PBEsol predicts that Rh3IrAl4 in P4/mmm (remark: without LO-TO splitting) has a highest Γ-point phonon frequency of 423 cm⁻¹.
PBEsol predicts that ordered In₀.₄Ga₀.₆As in I4̄m2 (remark: without LO-TO splitting) has a highest Γ-point phonon frequency of 258 cm⁻¹. Experiment gives In0.4Ga0.6As (alloy, F-43m) a highest zone-centre phonon of 260 cm⁻¹ (far-infrared reflectivity).
r2SCAN predicts that RbAu3Te2 in P-3m1 (remark: without LO-TO splitting) has a highest Γ-point phonon frequency of 201 cm⁻¹.
PBEsol gives Zn₂MgSSe₂ in Imm2 (remark: without LO-TO splitting) a highest Γ-point phonon frequency of 344 cm⁻¹.
PBEsol predicts that Sn₂C₃ in I4̄m2 (remark: without LO-TO splitting) has a highest Γ-point phonon frequency of 768 cm⁻¹.
PET-MAD-S 1.6 (machine-learned potential) predicts that NbCu in P63/mmc (remark: doubtful: it relaxed to a cell whose proportions differ from the given one's by over 8%; without LO-TO splitting) has a highest Γ-point phonon frequency of 239 cm⁻¹.
MACE-MPA-0 (machine-learned potential) gives Au₃Ni in P4/mmm (under biaxial strain of -3% in the (001) plane) (remark: without LO-TO splitting) a highest Γ-point phonon frequency of 187 cm⁻¹.
PBEsol predicts that Ca4O3 in P-43m (remark: without LO-TO splitting) has a highest Γ-point phonon frequency of 395 cm⁻¹.
SevenNet-l3i5 (machine-learned potential) predicts that Heusler GaCo₂Ti (under biaxial strain of +1.5% in the (001) plane) (remark: without LO-TO splitting) has a highest Γ-point phonon frequency of 197 cm⁻¹.
PBEsol predicts that Ga4AlN2As3 in R3m (+0.5% biaxial strain in the (0001) plane) (remark: without LO-TO splitting) has a highest Γ-point phonon frequency of 678 cm⁻¹.
PET-OMat-S (machine-learned potential) gives Y₃As₂Bi in P3̄m1 (under biaxial strain of +1.6% in the (0001) plane) (remark: without LO-TO splitting) a highest Γ-point phonon frequency of 181 cm⁻¹.
MACE-MPA-0 (machine-learned potential) predicts that SrGeAs₂O₈ in C2/m (remark: without LO-TO splitting) has a highest Γ-point phonon frequency of 886 cm⁻¹.
PBEsol gives Cd₃Mg₂S₂Se₃ in R3m (remark: without LO-TO splitting) a highest Γ-point phonon frequency of 354 cm⁻¹.
SOGGA gives hcp Cd in P6₃/mmc (remark: without LO-TO splitting) a highest Γ-point phonon frequency of 104 cm⁻¹.
PBEsol predicts that Sn₂TlRbCl₆ in R3 (in the RbTlPb₂Cl₆ lattice) (remark: without LO-TO splitting) has a highest Γ-point phonon frequency of 243 cm⁻¹.
PBEsol gives Cd₂Y in P6/mmm (remark: without LO-TO splitting) a highest Γ-point phonon frequency of 159 cm⁻¹.